- Ta<sub>12</sub>Os<sub>3</sub>Ru in No. 139: PET-OMat-S (machine-learned potential) volume 17 Å³ per atom
- Sr2RhAuN in P4/mmm: r2SCAN volume 22 Å³ per atom
- CaIrAl<sub>6</sub> in No. 123: PBEsol volume 19 Å³ per atom
- Pt<sub>2</sub>Ga<sub>3</sub> in No. 12: r2SCAN volume 16 Å³ per atom; vs expt.: Pt2Ga3 (P-3m1): volume 15.95 Å³/atom (diffraction)